With rVV10, we obtain for 211 MAX phase Ta2AlC an a-axis lattice constant of 3.107 Å and a cell parameter along the c axis of 14.007 Å. In the lab, it shows a = 3.079, c = 13.854 Å (polycrystal, experiment).
With OFR2, we obtain for o-Fe7C3 in Pnma an a-axis lattice constant of 4.495 Å, a b-axis lattice constant of 6.803 Å and a cell parameter along the c axis of 11.662 Å. Measurements on it find a = 4.537, b = 6.892, c = 11.913 Å (diffraction, on the paper's own axes).
Calculations on skutterudite CoAs3 in Im-3 with BLYP yield an a-axis lattice constant of 8.446 Å. In the lab, it shows a = 8.208 Å (skutterudite, 298 K).
Calculations on RbOs2O6 beta-pyrochlore with BEEF-vdW yield an a-axis lattice constant of 10.244 Å. Experiment gives it a = 10.12 Å (beta-pyrochlore).
With DFT-PBE, we obtain for Cs3As in P63cm an a-axis lattice constant of 11.067 Å and a cell parameter along the c axis of 11.411 Å. Experimentally, it has a = 10.783, c = 11.147 Å (single crystal, 293 K, single-crystal X-ray diffraction).
With MS2, we obtain for ZrNiSn half-Heusler an a-axis lattice constant of 6.089 Å. When it is measured, a = 6.099 Å (diffraction).
Calculations on rocksalt NaCl with DFT (r2SCAN) yield an a-axis lattice constant of 5.592 Å. In the lab, it shows a = 5.64 Å (298 K).
Calculations on CdI2-type FeI2 with DFT (LDA) yield an a-axis lattice constant of 3.765 Å and a cell parameter along the c axis of 5.987 Å. Experimentally, it has a = 4.04, c = 6.74 Å (CdI2 type).
Calculations on Zr2InC MAX phase in P63/mmc with SCAN yield an a-axis lattice constant of 3.360 Å and a cell parameter along the c axis of 14.964 Å. When it is measured, a = 3.34, c = 14.91 Å (MAX phase).
With revPBE+D3, we obtain for CsSnI3 in Pnma (remark: it relaxed far from the starting structure) an a-axis lattice constant of 8.735 Å, a b-axis lattice constant of 12.406 Å and a cell parameter along the c axis of 8.586 Å. In the lab, it shows a = 10.35, b = 4.763, c = 17.684 Å (300 K, X-ray diffraction, on the paper's own axes).
With SCAN, we obtain for HoAu3 in Pmmn an a-axis lattice constant of 4.973 Å, a b-axis lattice constant of 6.048 Å and a cell parameter along the c axis of 5.052 Å. When it is measured, a = 4.966, b = 6.06, c = 5.086 Å (diffraction, on the paper's own axes).
With vdW-DF3-opt2, we obtain for dhcp La an a-axis lattice constant of 3.691 Å and a cell parameter along the c axis of 11.810 Å. In the lab, it shows a = 3.774, c = 12.171 Å (α, hP4, 298 K).
With revPBE+D3, we obtain for CsLu7Se11 in Cmce an a-axis lattice constant of 15.706 Å, a b-axis lattice constant of 13.737 Å and a cell parameter along the c axis of 19.337 Å. In experiments on it, a = 15.849, b = 13.858, c = 19.509 Å (293 K, diffraction, on the paper's own axes).
With revPBE, we obtain for ScSI in Pmmn (remark: it relaxed far from the starting structure) an a-axis lattice constant of 3.966 Å, a b-axis lattice constant of 5.138 Å and a cell parameter along the c axis of 11.964 Å.
Calculations on NdPt2 in Fd-3m with RPBE yield an a-axis lattice constant of 7.861 Å. In experiments on it, a = 7.694 Å (C15 Cu2Mg type).
Calculations on ReB4 in P63/mmc with r2SCAN+rVV10 yield an a-axis lattice constant of 2.924 Å and a cell parameter along the c axis of 10.776 Å. When it is measured, a = 2.93, c = 10.815 Å (hexagonal, puckered boron layers linked by B2 dumbbells, 300 K, synchrotron powder XRD).
With SCAN, we obtain for LaTe3 in Cmcm an a-axis lattice constant of 4.396 Å, a b-axis lattice constant of 27.224 Å and a cell parameter along the c axis of 4.396 Å. Experimentally, LaTe3 (Cmcm) has a = 4.405, c = 4.42 Å (on the paper's own axes).
With HSE06+D3, we obtain for cubic KNbO3 an a-axis lattice constant of 3.954 Å. Measurements on it find a = 4.01 Å (perovskite).
With DFT (LDA), we obtain for KZn4(BO3)3 in P2/c an a-axis lattice constant of 6.819 Å, a b-axis lattice constant of 4.941 Å, a cell parameter along the c axis of 12.226 Å and an interaxial angle β of 92.60 degrees.
Calculations on ZnWO4 in P2/c with PBE0 yield an a-axis lattice constant of 4.695 Å, a b-axis lattice constant of 5.747 Å, a cell parameter along the c axis of 4.908 Å and an interaxial angle β of 90.80 degrees. Experiment gives it a = 4.68, b = 5.712, c = 4.933 Å (wolframite, powder x-ray diffraction, on the paper's own axes).
With DFT-PBE, we obtain for NaCl-type TmAs an a-axis lattice constant of 5.740 Å. Measurements on TmAs (Fm-3m) find a = 5.711 Å (NaCl type).
With revPBE+D3, we obtain for CsNbB2O6 in Pmn21 an a-axis lattice constant of 7.617 Å, a b-axis lattice constant of 4.037 Å and a cell parameter along the c axis of 9.785 Å. Experimentally, CsNbB2O6 (Pmn21) has a = 7.527, b = 3.988, c = 9.717 Å (diffraction, on the paper's own axes).
With DFT (r2SCAN), we obtain for Cs3Bi2Br9 in P-3m1 an a-axis lattice constant of 8.039 Å and a cell parameter along the c axis of 9.939 Å. Measurements on Cs3Bi2Br9 (P-3m1) find a = 7.969, c = 9.858 Å (trigonal (I), 300 K, powder XRD).
Calculations on CdI2-type TiCl2 with DFT (r2SCAN) yield an a-axis lattice constant of 3.614 Å and a cell parameter along the c axis of 6.131 Å. Measurements on it find a = 3.561, c = 5.875 Å.
Calculations on Li2Pt3B in P4332 with RPBE yield an a-axis lattice constant of 6.878 Å. When it is measured, a = 6.755 Å (diffraction).
Calculations on Na6Si3OS8 in P21/c with RPBE yield an a-axis lattice constant of 7.024 Å, a b-axis lattice constant of 14.840 Å, a cell parameter along the c axis of 17.973 Å and an interaxial angle β of 110.41 degrees.
With HSE06+D3, we obtain for Sr4V2O4(Se2O5)(SeO3)4 in Fdd2 an a-axis lattice constant of 12.065 Å, a b-axis lattice constant of 24.966 Å and a cell parameter along the c axis of 12.661 Å. In the lab, it shows a = 12.158, b = 25.161, c = 12.859 Å (296 K, diffraction, on the paper's own axes).
With RPBE, we obtain for lacunar spinel GaV4Se8 in F-43m an a-axis lattice constant of 10.368 Å. In the lab, GaV4Se8 (F-43m) shows a = 10.141 Å (cubic lacunar spinel, powder, 300 K, x-ray diffraction).
With DFT (r2SCAN), we obtain for FeSiO3 orthopyroxene an a-axis lattice constant of 5.241 Å, a b-axis lattice constant of 18.512 Å and a cell parameter along the c axis of 9.028 Å. Experiment gives FeSiO3 (Pbca) a = 5.239, b = 18.417, c = 9.073 Å (diffraction, on the paper's own axes).
With revPBE, we obtain for HgIn2S4 in Fd-3m an a-axis lattice constant of 11.143 Å. Measurements on it find a = 10.812 Å.
With DFT-PBE, we obtain for Pd3Si in Pnma an a-axis lattice constant of 5.874 Å, a b-axis lattice constant of 7.624 Å and a cell parameter along the c axis of 5.307 Å. In the lab, it shows a = 5.735, b = 7.555, c = 5.26 Å (diffraction, on the paper's own axes).
Calculations on TlCuSe2 in I-42d with vdW-DF3-opt2 yield an a-axis lattice constant of 5.908 Å and a cell parameter along the c axis of 11.906 Å. Experimentally, it has a = 5.844, c = 11.65 Å (chalcopyrite, 298 K, low-temperature form).